Calculated properties

L12 TiIr3 (space group Pm-3m, no. 221) was studied in PBEsol (remark: without LO-TO splitting), where its highest optical phonon frequency at Γ equals 217 1/cm.
Within PBEsol, gamma-CuBr (space group F-43m) (remark: without LO-TO splitting) is found to have a highest optical phonon frequency at Γ of 145 1/cm. When CuBr (F-43m) is measured, the highest zone-centre phonon is 138 cm⁻¹ (single crystal, 80 K, Raman).
rutile tin(IV) oxide (space group P42/mnm, no. 136) was studied in PET-MAD-S 1.6 (machine-learned potential) (remark: without LO-TO splitting), where its highest optical phonon frequency at Γ equals 759 1/cm. When it is measured, the highest zone-centre phonon is 782 cm⁻¹ (rutile, single crystal, B2g, Raman active).
Within PBE+D3, InAl2P2As (space group I-4m2, no. 119) (remark: without LO-TO splitting) is found to have a highest optical phonon frequency at Γ of 421 1/cm.